DFT results

| Crystal | Space group | Case | Theory | Remark | Result | experiment |
|---|---|---|---|---|---|---|
| Zn2PdO4 | P4_122, #91 | for T = 600 K | r2SCAN meta-GGA | - | κL along a 8.0 W/(m·K); lattice thermal conductivity along [010] 8.0 W/(m·K); κph ∥ c 9.2 W/(m·K) | - |
| Hg4Te2SeS | I-42m | holes | HSE06 with spin–orbit coupling | - | S at carrier concentration 1e+18 cm⁻³ and T = 300 K 12 μV K⁻¹; S at carrier concentration 1e+19 cm⁻³ and T = 300 K 145 μV K⁻¹; S at carrier concentration 1e+20 cm⁻³ and T = 300 K 81 μV K⁻¹; S at carrier concentration 1e+21 cm⁻³ and T = 300 K 31 μV K⁻¹ | - |
| gallium(II) oxide | Immm, #71 | - | r2SCAN meta-GGA | - | average volume per atom 13.4 Å3/atom | - |
| boron nitride | P6_3/mmc, #194 | N 1s photoelectron line, reference: TiN, in space group 225 | r2SCAN meta-GGA | - | EB referred to the valence-band maximum (VBM) 396.84 eV; chemical shift of the core level -0.33 eV; core-level shift in the initial-state approximation -2.66 eV; BE shift due to core-hole screening 2.34 eV | - |
| Tl2Pt2O7 | Fd-3m | - | r²SCAN with spin–orbit coupling | The undoped crystal's own electrons and holes change the coefficient by 10 μV/K or more up to 10¹⁹ per cm³ at 900 K, and the second set's often at heavier doping and lower temperature too. Those values hang on the gap, and on giving electrons and holes the same relaxation time. r2SCAN usually makes a gap too narrow. HSE06 gives these bands a gap of 1.70 eV | S (undoped, τ ∝ 1/DOS, 600 K) -698 μV K⁻¹; S (undoped, τ ∝ 1/DOS, 900 K) -488 μV K⁻¹ | - |
| CaSb2S4 | C2 | - | r²SCAN+rVV10 and r²SCAN | - | mean longitudinal optical phonon energy 27 meV | - |
| Ca4IrO6 | R-3c | - | r2SCAN meta-GGA | - | average linear TEC at T = 100 K 6.2 ppm/°C; average linear TEC at T = 200 K 10.9 ppm/°C; average linear TEC at T = 300 K 12.7 ppm/°C; average linear TEC at T = 400 K 13.6 ppm/°C; average linear TEC at T = 500 K 14.0 ppm/°C; average linear TEC at T = 700 K 14.4 ppm/°C | - |
| LaTiF7 | P2_1/c, #14 | - | r2SCAN meta-GGA | without LO-TO splitting | ω_max(Γ) 699 cm⁻¹ | - |
| Lu2O3 | R-3c | - | r2SCAN meta-GGA | - | dω/dP of the highest-frequency phonon 4.7 cm-1/GPa; mode Grüneisen parameter of the highest-frequency phonon 1.23; γ_min for phonon modes with ω ≥ 50 cm-1 0.65; bulk modulus (K) 162 GPa | Lu2O3 (Ia-3): bulk modulus 161 GPa (powder, sonic resonance) |
| K3AsS4 | Pnma | - | r²SCAN+rVV10 | - | Kurtz–Perry effective second-harmonic generation coefficient dKP 0.00 pm/V; maximum SHG coefficient d for parallel pump and harmonic polarizations 0.00 pm/V | - |
| Ba3LaScS6 | R-3c, #167 | - | r²SCAN+rVV10 | without LO-TO splitting | ω_max(Γ) 310 cm⁻¹ | - |
| Sr5Sb3F | I4/mcm | - | HSE06 with spin–orbit coupling | - | intrinsic thermopower at 600 K 96 μV K⁻¹; intrinsic thermopower at 900 K 24 μV K⁻¹ | - |
| CdZn3Te4 | P-43m | - | r²SCAN+rVV10 | - | vibrational free energy F_vib at T = 50 K 21 meV atom⁻¹; vibrational free energy F_vib at T = 100 K 14 meV atom⁻¹; vibrational free energy F_vib at T = 200 K -13 meV atom⁻¹; vibrational free energy F_vib at T = 298 K -52 meV atom⁻¹; vibrational free energy F_vib at T = 600 K -214 meV atom⁻¹; vibrational free energy F_vib at T = 1000 K -490 meV atom⁻¹ | - |
| In2SnSe4 | C2/m | - | r²SCAN+rVV10 | has imaginary modes; without LO-TO splitting | ω_max(Γ) 193 cm⁻¹ | - |
| Cd3BeS4 | P-43m, #215 | for T = 600 K | r2SCAN meta-GGA | - | frequency at which the normalised accumulated lattice thermal conductivity for 100 nm crystallites reaches 50% 50 cm⁻¹; frequency at which the normalised accumulated lattice thermal conductivity for 100 nm crystallites reaches 90% 91 cm⁻¹ | - |
| silver(I) periodate | I4_1/a, #88 | - | r²SCAN with spin–orbit coupling | The undoped crystal's own electrons and holes change the coefficient by 10 μV/K or more up to 10¹⁸ per cm³ at 300 K, up to 10²⁰ at 600 K and up to 10²¹ at 900 K, and the second set's often at heavier doping and lower temperature too. Those values, of which some even have their sign reversed, hang on the gap, and on giving electrons and holes the same relaxation time. r2SCAN usually makes a gap too narrow. HSE06 gives these bands a gap of 1.62 eV; The holes are so heavy that they may hop rather than move in bands, which the calculation assumes | σaa/τ at zero doping and T = 300 K 0.0024 ×10¹⁸ per Ω m s; σaa/τ at zero doping and T = 600 K 0.32 ×10¹⁸ per Ω m s; σaa/τ at zero doping and T = 900 K 1.8 ×10¹⁸ per Ω m s; intrinsic σ/τ along c at 300 K 0.0021 ×10¹⁸ per Ω m s; intrinsic σ/τ along c at 600 K 0.28 ×10¹⁸ per Ω m s; intrinsic σ/τ along c at 900 K 1.6 ×10¹⁸ per Ω m s | - |
| BaAg2SiS4 | I222 | - | r2SCAN meta-GGA | - | static dielectric constant 11.1 | - |
| Sr2MgIrO6 | I4/m, #87 | - | r2SCAN meta-GGA | - | root-mean-square displacement of strontium along the c axis at 298 K 0.088 angstrom; r.m.s. amplitude of thermal vibration of Sr transverse to the c-axis at T = 298 K 0.086 angstrom; root-mean-square displacement of magnesium along the c axis at 298 K 0.069 angstrom; r.m.s. amplitude of thermal vibration of Mg transverse to the c-axis at T = 298 K 0.068 angstrom; root-mean-square displacement of iridium along the c axis at 298 K 0.054 angstrom; r.m.s. amplitude of thermal vibration of Ir transverse to the c-axis at T = 298 K 0.053 angstrom | - |
| tribarium tungstate | Fm-3m, #225 | - | r2SCAN meta-GGA | has imaginary modes | largest imaginary phonon frequency -173 cm⁻¹; frequency of the highest phonon mode 850 cm⁻¹ | - |
| Ba2EuNbO6 | Fm-3m, #225 | - | r²SCAN and HSE06 | has imaginary modes | high-frequency dielectric constant ε∞ 4.29; refr. index 2.07; n_max − n_min 0.000; sub-bandgap reflectance 0.122; electronic contribution to the polarizability 19.4 Å³ per formula unit; highest LO frequency of the IR-active modes 717 cm⁻¹ | - |
| Sc4Ir7Si6 | Im-3m | - | r2SCAN meta-GGA | - | free-carrier plasma frequency 2.7 eV; root-mean-square Fermi velocity 0.34 ×10⁶ m/s; N(EF) for both spins 0.36 per eV per atom; λep 0.28; λtr 0.29; phonon energy at 50% of the integrated transport EPC strength λtr 19 meV | - |
| NbIrSe4 | Cm, #8 | - | r²SCAN+rVV10 and r²SCAN | - | elastic stiffness C11 40.1 GPa; elastic stiffness C12 22.7 GPa; elastic stiffness C13 28.5 GPa; elastic stiffness C22 158 GPa; elastic stiffness C23 38.9 GPa; elastic stiffness C33 136 GPa | - |
| CdZn3O4 | Pmn2_1, #31 | - | r2SCAN meta-GGA | - | highest LO frequency of the IR-active modes 553 cm⁻¹ | - |
| Cd3Se2S | Cc, #9 | p-type transport | r²SCAN with spin–orbit coupling | - | peak relaxation-time-normalized power factor at 300 K with S at least 100 μV K⁻¹ in absolute value 7.5 ×10¹⁰ W/(m K² s) | - |